{"compound": "beta-trisilicon tetranitride", "space_group": "P6₃/m", "method": "PET-MAD-S 1.6 (machine-learned potential)", "volume [Å³/atom]": 10, "observed": "volume = 10.40 Å³/atom (295 K, diffraction)"}
{"compound": "HfZr3N4", "space_group": "Cmmm", "method": "MACE-MPA-0 (machine-learned potential)", "volume [Å³/atom]": 12}
{"compound": "I1 Sb1 W1", "space_group": "P6̄m2", "method": "rev-vdW-DF2", "volume [Å³/atom]": 24}
{"compound": "Mo1 Se4 Ta1", "space_group": "P6̄m2", "method": "PBE+D3(BJ)", "volume [Å³/atom]": 21}